First-principles data

Rb2NaRhF6 (Fm-3m) (on the lattice of K2NaRhF6) was studied in vdW-DF-cx (remark: doubtful), where its m$_{h}$* (harmonic average over directions) equals 6.329 m₀.
Within DFT (PBEsol), 2H-AgGaO$_{2}$ is found to have an average volume per atom of 11.9 A^3/atom. Measurements on AgGaO2 (Pna21) find a volume of 13.59 Å³/atom (293 K, diffraction).
Within PET-OMAD-S (machine-learned potential), Al1 C1 O1 W1 (P3m1) is found to have an average volume per atom of 11.5 A^3/atom.
Within DFT (PBEsol), Cd1 Mg1 S2 (P3m1) is found to have a crystallographic density D$_{x}$ of 3.523 g/cm3, a mean nearest-neighbor separation of 2.469 angstrom, a length of lattice vector a of 4.076 angstrom, a c-axis lattice parameter of 6.578 angstrom and an average nearest-neighbor distance at the 4-coordinate S site of 2.487 angstrom.
Within MACE-MPA-0 (machine-learned potential), Se1 Te1 Zn2 (P-4m2) (-3.6% (001) biaxial strain) is found to have an E$_{strained}$ − E$_{unstrained}$ of 13.52 meV/atom and an avg. in-plane stress (+ = tension) of -2.299 GPa.
Within RPBE, beta-WB (Cmcm) is found to have an average DOS within approximately ±0.2 eV of the Fermi level of 0.414 states/eV per atom and a Fermi velocity averaged over the Fermi surface of 6.478 10⁵ m/s.
Ge3 Ta1 (I4/mmm) was studied in SevenNet-l3i5 (machine-learned potential), where its E$_{f}$ equals 0.16 eV atom⁻¹.
Within GW (G₀W₀@PBE), wurtzite ZnO (P63mc) (+2.25% uniaxial strain along [0001]) is found to have a theoretical band gap of 1.71 eV. When unstrained ZnO (P63mc) is measured, the band gap is 3.3 eV (298 K).